When nickel monosilicide (Pmmn) is calculated with PET-OMat-S (machine-learned potential), the volume is 11.6 Å³/atom. In experiments on NiSi (Pnma), the volume is 12.15 Å³/atom (diffraction).
When Pb2SeS (P4/mmm) is calculated with PET-OMAD-S (machine-learned potential), the volume is 27.1 Å³/atom.
We ran MACE-MPA-0 (machine-learned potential) on Ti2HfGeO8 (C222) and found that its volume is 12.1 Å³/atom.
We ran r²SCAN on Mo2Ta2C3 (Cm) and found that its volume is 11.8 Å³/atom.
We ran r²SCAN+D3(BJ) on α-arsenic and found that its volume is 21.6 Å³/atom. Experimentally, it has a volume of 21.52 Å³/atom (299 K, diffraction).
We ran PET-OMat-S (machine-learned potential) on NbHfCP (P4/mmm) and found that its volume is 14.6 Å³/atom.
When AlTa (P-6m2) is calculated with EAM (force field) (remark: doubtful: it relaxed to a cell whose proportions differ from the given one's by over 8%), the volume is 17.6 Å³/atom.
We ran GGA-PBEsol on Ga3InP2Sb2 (Cm) and found that its volume is 25.6 Å³/atom.